Computed values

orthorhombic ordered HfSi0.5Ge0.5O4 (space group Immm) | SevenNet-l3i5 (machine-learned potential) | Hill-averaged shear modulus G_H: 115.6 GPa | E_Hill: 296.1 GPa | max. Γ phonon freq. (computed cell): 780.3 1/cm | enthalpy of mixing ΔH_mix from the Cmmm end members HfGeO4 and HfSiO4: -0.890 meV/atom | ν_H: 0.281 | longitudinal wave speed c_L in a polycrystal: 7.096 km/s
tetragonal Na2LiTlTe3 (space group P4/mmm) | MACE-MPA-0 (machine-learned potential) | Hill-averaged shear modulus G_H: 8.23 GPa | E_Hill: 22.14 GPa | max. Γ phonon freq. (computed cell): 178.0 1/cm
tetragonal ordered ZnSe0.5Te0.5 (space group P-4m2) | DFT-r2SCAN | Hill-averaged shear modulus G_H: 27.24 GPa | E_Hill: 70.41 GPa | elastic tensor component C11: 100.0 GPa | elastic tensor component C12: 25.21 GPa | elastic tensor component C13: 44.79 GPa | elastic tensor component C33: 78.82 GPa
cubic ordered Li2Zn0.5Cd0.5Cl4 (space group F-43m) | PBE+D3 | Hill-averaged shear modulus G_H: 11.79 GPa | E_Hill: 31.71 GPa | max. Γ phonon freq. (computed cell): 377.8 1/cm | enthalpy of mixing ΔH_mix from the I41/amd end members Li2ZnCl4 and Li2CdCl4: 4.555 meV/atom | ν_H: 0.345 | longitudinal wave speed c_L in a polycrystal: 4.204 km/s
trigonal ordered Sr0.25Ca0.75Mg2 (space group P3m1) | MACE-MPA-0 (machine-learned potential) | Hill-averaged shear modulus G_H: 17.38 GPa | E_Hill: 43.38 GPa | max. Γ phonon freq. (computed cell): 248.0 1/cm | enthalpy of mixing ΔH_mix from the P63/mmc end members CaMg2 and SrMg2: 1.442 meV/atom | ν_H: 0.248 | longitudinal wave speed c_L in a polycrystal: 5.209 km/s
K2BiNbO6 (space group Fm-3m) | MACE-MPA-0 (machine-learned potential) | Hill-averaged shear modulus G_H: 84.77 GPa | E_Hill: 206.5 GPa | max. Γ phonon freq. (computed cell): 745.9 1/cm | ν_H: 0.218 | longitudinal wave speed c_L in a polycrystal: 6.545 km/s | polycrystalline transverse sound velocity: 3.929 km/s
monoclinic ordered In0.875Al0.125P0.25As0.75 (space group Pm) | MACE-MPA-0 (machine-learned potential) | Hill-averaged shear modulus G_H: 23.78 GPa | E_Hill: 62.87 GPa
orthorhombic W3GeSi5 (space group Fmm2) | PET-OMat-S (machine-learned potential) | Hill-averaged shear modulus G_H: 151.1 GPa | E_Hill: 364.5 GPa | ν_H: 0.206 | longitudinal wave speed c_L in a polycrystal: 6.355 km/s | polycrystalline transverse sound velocity: 3.865 km/s | θ_D from the mean sound velocity: 528.1 K
rhombohedral ordered ZnSn0.5Ge0.5O3 (space group R3) | SevenNet-l3i5 (machine-learned potential) | Hill-averaged shear modulus G_H: 34.99 GPa | E_Hill: 96.95 GPa | elastic tensor component C11: 276.5 GPa | elastic tensor component C12: 131.3 GPa | elastic tensor component C13: 72.44 GPa | elastic tensor component C33: 200.1 GPa
orthorhombic YIn2N3 (space group Cmcm) | PET-MAD-S 1.6 (machine-learned potential) | Hill-averaged shear modulus G_H: 58.07 GPa | E_Hill: 152.9 GPa | max. Γ phonon freq. (computed cell): 554.0 1/cm
zinc-blende InAs | PET-MAD-S 1.6 (machine-learned potential) | Hill-averaged shear modulus G_H: 23.46 GPa | E_Hill: 61.64 GPa | elastic tensor component C11: 74.39 GPa | elastic tensor component C12: 45.49 GPa | elastic tensor component C44: 32.47 GPa | ν_H: 0.314 [measured: shear modulus 28 GPa, Young's modulus 74 GPa, C11 83 GPa, C12 45.26 GPa, C44 39.59 GPa (single crystal, 293 K), Poisson's ratio 0.3]
Ca2Y2CAs2 (space group P-6m2) | DFT-PBEsol | Hill-averaged shear modulus G_H: 24.96 GPa | E_Hill: 66.01 GPa | elastic tensor component C11: 94.79 GPa | elastic tensor component C12: 63.30 GPa | elastic tensor component C13: 31.18 GPa | elastic tensor component C33: 117.1 GPa
orthorhombic ordered Si0.5Ge0.5O2 (space group Cmmm) | DFT-PBEsol | Hill-averaged shear modulus G_H: 166.5 GPa | E_Hill: 412.0 GPa
rhombohedral ordered MgSi0.5Ge0.5O3 (space group R3) | rigid-ion Morse (force field) | Hill-averaged shear modulus G_H: 88.37 GPa | E_Hill: 230.2 GPa | max. Γ phonon freq. (computed cell): 892.4 1/cm | ν_H: 0.302 | longitudinal wave speed c_L in a polycrystal: 8.564 km/s | polycrystalline transverse sound velocity: 4.559 km/s
cubic perovskite BaSnO3 | rigid-ion Morse (force field) | Hill-averaged shear modulus G_H: 92.23 GPa | E_Hill: 230.7 GPa | elastic tensor component C11: 267.3 GPa | elastic tensor component C12: 97.51 GPa | elastic tensor component C44: 97.49 GPa | ν_H: 0.251 [measured: shear modulus 99.9 GPa (polycrystal, 95% dense, ultrasonic pulse-echo), Young's modulus 244 GPa (cubic, ceramic), Poisson's ratio 0.22 (cubic, ceramic, 298 K, about 95% dense, derived from measured E and G)]
triclinic SbAs3P4 (space group P1) | PBE+D3(BJ) (remark: doubtful) | Hill-averaged shear modulus G_H: 26.30 GPa | E_Hill: 64.77 GPa | ν_H: 0.231